Calculated properties

With DFT-HSE06, we obtain for triclinic Ti10ON [P-1] (-1% uniaxial strain along [001]) a mean atomic volume of 14.7 Å³ per atom.
Calculations on hexagonal CaBaNH [P6_3mc] with DFT-PBEsol (remark: doubtful: the cell is unstable against strain in DFT) yield an elastic tensor component C11 of 66.35 GPa, an elastic tensor component C12 of 73.76 GPa, an elastic tensor component C13 of 22.86 GPa, an elastic tensor component C33 of 80.64 GPa and an elastic tensor component C44 of 26.67 GPa.
Calculations on Au8Bi2Sb [C2/m] with MS1 yield a DOS within ~0.4 eV of EF of 0.377 states/eV per atom.
With N12, we obtain for InGa4P3Sb2 [Imm2] (+1.6% uniaxial strain along [001]) a mean atomic volume of 24.2 Å³ per atom.
Calculations on tetragonal Mn2UGe2 [I4/mmm] (+2.4% biaxial strain in the (001) plane) with DFT-HSE06 yield a DOS within ~0.2 eV of EF of 0.300 states/eV per atom, a spin polarization near the Fermi level of -13.96 % and a maximum spin magnetic moment on a single atom of 4.126 μ_B.
Calculations on Lu2Co3NiSi4 [Ibam] (Ibam order with 25% unlike pairs) with BEEF-vdW (remark: doubtful: it includes the strain energy of another functional's geometry) yield an energy difference ΔE with respect to the C222 ordered configuration of -3.330 meV per atom.
Calculations on orthorhombic magnesium silicon nitride [Pna2_1] (+1.6% uniaxial strain along [001], other dimensions held) with PET-OMat-S (machine-learned potential) yield a total energy per atom referenced to zero strain of 2.691 meV per atom and an axial stress under uniaxial loading (tensile positive) of 5.003 GPa.
Calculations on Li4Pb2S5O [Cm] with DFT-PBEsol yield a Debye temperature derived from elastic moduli of 181.9 K.
With DFT-PBEsol, we obtain for FeCo2PtN [P4/mmm] (+2% biaxial strain in the (001) plane) an a-axis length of 3.813 Å, a unit cell dimension c of 3.766 Å, a D_calc of 11.61 g/cc, an average distance from each atom to its closest neighbor of 2.052 Å, a smallest first-neighbour distance of iron of 1.883 Å and a longest Fe–neighbour distance in the first coordination sphere of 1.883 Å.
With DFT-r2SCAN, we obtain for tetragonal PdNi5 [P4/mmm] a mean atomic volume of 11.3 Å³ per atom.
With DFT-r2SCAN, we obtain for LiSe8 [Cm] an E_f of -0.07 eV per atom.
Calculations on LaInSeTe [R3m] with DFT-PBEsol yield an orientationally averaged effective hole mass (harmonic average) of 0.237 m_0.
With MACE-MPA-0 (machine-learned potential), we obtain for marcasite-type FeSe2 [Pnnm] a mean atomic volume of 16.3 Å³ per atom. When it is measured, the volume is 16.61 Å³/atom (diffraction).
Calculations on rhombohedral BiOF (bismuth oxyfluoride) [R-3m] (+4.5% shear strain between [1-100] and [0001]) with HSE06+D3 yield a theoretical bandgap energy of 4.27 eV. As measured, unstrained BiOF (P4/nmm) has a band gap of 3.93 eV (powder, diffuse reflectance).
With DFT-r2SCAN, we obtain for hexagonal Bi2FeZr6 [P-62m] a DOS within ~0.2 eV of EF of 0.921 states/eV per atom.
With DFT-HSE06, we obtain for trigonal Sn3In3Ag4 [P3m1] (remark: doubtful: it includes the strain energy of another functional's geometry) an E_f of 0.04 eV per atom.
With DFT-PBEsol, we obtain for monoclinic HgMnI2 [C2/m] an average of the 3 shortest interatomic distances from the I site of 2.847 Å.
With PET-OMAD-S (machine-learned potential), we obtain for trigonal Zn5BeS5Se [P3m1] an incompressibility of 76 GPa.
Calculations on rhombohedral Bi4Cu2Ag [R-3m] (at 1.5 GPa) with DFT-HSE06 yield a DOS within ~0.2 eV of EF of 0.381 states/eV per atom.
Calculations on cubic Kr (krypton) [Fm-3m] with rVV10 yield a theoretical bandgap energy of 6.75 eV. Experimentally, Kr (solid, Fm-3m) has a band gap of 11.7 eV (20 K, optical absorption).
Calculations on tetragonal Pt4Sr2Si3 [I-4m2] (-3% biaxial strain in the (100) plane) with r2SCAN-L (remark: doubtful: the k-mesh, or the interpolation on it, may be too coarse) yield a spectral reflectance at 589 nm of 47.63 %, a refractive index at 589 nm of 2.341 and an extinction coefficient κ (λ = 589 nm) of 2.592.
With MVS, we obtain for zircon-type gadolinium vanadate a maximum spin magnetic moment on a single atom of 6.744 μ_B.
Calculations on monoclinic Ni5CaSe6 [C2/m] with PET-OMat-S (machine-learned potential) (remark: without LO-TO splitting) yield a highest-frequency Γ mode without LO–TO splitting of 254 cm-1.
With PET-OMat-S (machine-learned potential), we obtain for tetragonal RuCaC [P4/nmm] an elastic tensor component C44 of 11.32 GPa, a νH of 0.264, a longitudinal sound velocity vl (polycrystalline) of 4.640 km/s, a transverse wave speed cT in a polycrystalline solid of 2.628 km/s and a Debye temperature derived from elastic moduli of 325.5 K.